With PBEsol, we obtain for rock-salt LaSb [Fm-3m] a volume of 33.6 Å³ per atom. Experiment gives it a volume of 34.17 Å³/atom (diffraction).
With r2SCAN, we obtain for FeN [F-43m] a volume of 10.9 Å³ per atom. In the lab, it shows a volume of 9.99 Å³/atom (diffraction).
Calculations on AsSiTe3 [R-3, #148] with r2SCAN+rVV10 yield a volume of 29.7 Å³ per atom.
Calculations on Ag2Al2STe3 [C2, #5] with r2SCAN+rVV10 yield a volume of 27.6 Å³ per atom.
With HSE06, we obtain for CuInSTe [Cc, #9] a volume of 25.7 Å³ per atom.
Calculations on HfO2 [P42/nmc] with r2SCAN+rVV10 yield a volume of 11.0 Å³ per atom. Experimentally, HfO2 (P21/c) has a volume of 11.53 Å³/atom (diffraction).
Calculations on CoCu8 [I4/mmm] with r2SCAN yield a volume of 11.5 Å³ per atom.
With r2SCAN, we obtain for LaNiSi2 [Cmcm] a volume of 18.0 Å³ per atom.